Computed values

With SevenNet-l3i5 (machine-learned potential), we obtain for PdNiGaAg (Cm) a softest optical mode frequency at q = 0 (negative if unstable) of 54.45 cm⁻¹.

With AM05, we obtain for CSZr (C2/m) (+2% biaxial strain in the (001) plane) a calculated E_g of 0.0 eV.

With HSE06@PBE, we obtain for CdCl6Pb2 (I4/mmm) a calculated smallest valence-to-conduction band gap at the same k-point of 3.697 eV.

With rigid-ion Morse (force field), we obtain for MgO2Zn (R-3m) (-2% uniaxial strain along [1-100]) an E(ε) − E(0) of 3.269 meV/atom and a uniaxial normal stress (compression negative) of -5.653 GPa.

Calculations on Ag3Zn (Pm-3m) (on the lattice of Hg3Zn) with PBE+SOC (remark: doubtful) yield a Fermi-surface average of v_F of 10.40 10⁵ m/s.

Calculations on GeS4Sb2 (R-3m) with rVV10 yield a cell volume per atom of 23 Å³/atom.

Calculations on F7K2MnRb (P4/mbm) with PBE+U yield a magnetic moment per atom of 0.3 μB per atom.

With MS2, we obtain for an isolated sheet of Se2SiTa2 (on the lattice of Ta2SiS2) an electronic density of states near the Fermi level (within about 0.2 eV) of 0.326 states/eV per atom.

Calculations on LaIn3 (Pm-3m) with PET-OMat-S (machine-learned potential) yield an enthalpy of formation of -0.5 eV/atom. As measured, it has a formation enthalpy of -49.94 kcal/mol (AuCu3 type, 298 K, DTA).

Calculations on C2SiTi (P3m1) (+1% biaxial strain in the (0001) plane) with DFT-r2SCAN yield a cell volume per atom of 12 Å³/atom.

Calculations on CdTe (-1% uniaxial strain along [111]) with bond-order (force field) (remark: without LO-TO splitting) yield a highest optical phonon frequency at Γ of 186 cm⁻¹. In experiments on unstrained CdTe (F-43m), the highest zone-centre phonon is 141 cm⁻¹ (Raman scattering).

With PET-OMAD-S (machine-learned potential), we obtain for Ge6SiSn3 (R3m) a cell volume per atom of 26 Å³/atom.

With DFT (LDA), we obtain for S2W (P6_3/mmc) a cell volume per atom of 17 Å³/atom. In the lab, it shows a volume of 17.68 Å³/atom (diffraction).

With PET-OMat-S (machine-learned potential), we obtain for Cu5Ni3Pt2 (C2/m) (-3% uniaxial strain along [100]) a cell volume per atom of 12 Å³/atom.

With PBE0@PBE, we obtain for HgMgSeTe (R3m) (+6.75% shear strain between [11-20] and [0001]) a calculated E_g of 1.6 eV.

Calculations on BPS4 (I222) (+1.2% biaxial strain in the (001) plane) with rev-vdW-DF2 (remark: without LO-TO splitting) yield a highest optical phonon frequency at Γ of 704 cm⁻¹.

Calculations on HfO4Sn (Cmmm) with GW (G₀W₀@PBE) yield a calculated smallest valence-to-conduction band gap at the same k-point of 3.694 eV.

Calculations on Au2In5 (I4/mmm) (at 8 GPa) with vdW-DF-cx (remark: doubtful) yield an electronic density of states near the Fermi level (within about 0.2 eV) of 0.376 states/eV per atom.

With DFT (LDA), we obtain for a sheet of GeInSbTe4 (remark: doubtful) an EA of 5.1 eV.

With DFT-PBE, we obtain for Al2BaO6Zr (P4/mmm) a cell volume per atom of 11 Å³/atom.

With DFT-r2SCAN, we obtain for F9Fe2V (P-3m1) a magnetic moment per atom of 0.0 μB per atom.

Calculations on CoRuSi2V2 (R-3m) with DFT (LDA) (remark: doubtful: it includes the strain energy of another functional's geometry) yield an enthalpy of formation of -0.1 eV/atom.

With DFT-PBEsol, we obtain for AgAuLa2Sb4 (P-4m2) a cell volume per atom of 25 Å³/atom.

With PET-MAD-S 1.6 (machine-learned potential), we obtain for AsGa6Sb5 (Cm) (+2.25% shear strain between [001] and [010]) an E(ε) − E(0) of 0.858 meV/atom and a shear stress of 0.463 GPa.